When Ni2FeTa (P4/mmm, no. 123) is calculated with BEEF-vdW, the V/N is 12.5 Å³ per atom.

When dicobalt nitride (Pbcn, no. 60) is calculated with MACE-MPA-0 (machine-learned potential), the energy relative to the Pnnm phase is 14.81 meV atom⁻¹.

When tantalum monoboride (Cmcm, no. 63) is calculated with HSE, the density of states within about 0.2 eV of the Fermi energy is 0.183 states/eV per atom and the mean Fermi speed is 7.574 10⁵ m/s.

When IrGa (R-3m) is calculated with GGA-PBEsol, the V/N is 14.1 Å³ per atom. Experiment gives IrGa (Pm-3m) a volume of 13.55 Å³/atom (diffraction).

When scheelite-type calcium selenate is calculated with GGA-PBEsol, the conduction-band effective mass is 0.54 m_0.

When tetragonal zircon bismuth vanadium tetraoxide (I4_1/amd, no. 141) (+1.6% biaxial strain in the (100) plane) is calculated with GGA-PBEsol (remark: doubtful), the conduction-band effective mass is 1.21 m_0.

When AgAu (P4/nmm, no. 129) is calculated with WC, the density of states within about 0.2 eV of the Fermi energy is 0.280 states/eV per atom.

We ran r²SCAN on Al3Ga3In2As8 (P3m1, no. 156) (-2.4% biaxial strain in the (10-10) plane) and found that its V/N is 23.4 Å³ per atom.

We ran GGA-PBEsol on Nb4TaC5 (I4/m) and found that its elastic modulus C33 is 702.2 GPa, its elastic modulus C44 is 172.4 GPa, its Poisson's ratio from the Hill-averaged bulk and shear moduli is 0.232, its polycrystalline longitudinal elastic wave velocity v_l is 8.119 km s⁻¹, its S-wave velocity of the polycrystalline material is 4.797 km s⁻¹ and its Θ_D (elastic) is 711.4 K.

We ran DSH on C10H8N2S2 (P2_1/c, no. 14) (at 1.5 GPa) and found that its theoretical lowest direct band-gap energy E_dir is 4.943 eV.

When baddeleyite-type titanium(IV) oxide (P2_1/c, no. 14) is calculated with GGA-PBEsol, the theoretical E_gap is 2.20 eV. Experimentally, TiO2 (phase not stated) has a band gap of 3.0 eV (bulk).

When Al3AgCu3 (R3, no. 146) is calculated with r²SCAN, the calculated density is 6.559 g cm⁻³ and the mean nearest-neighbour distance is 2.577 angstrom.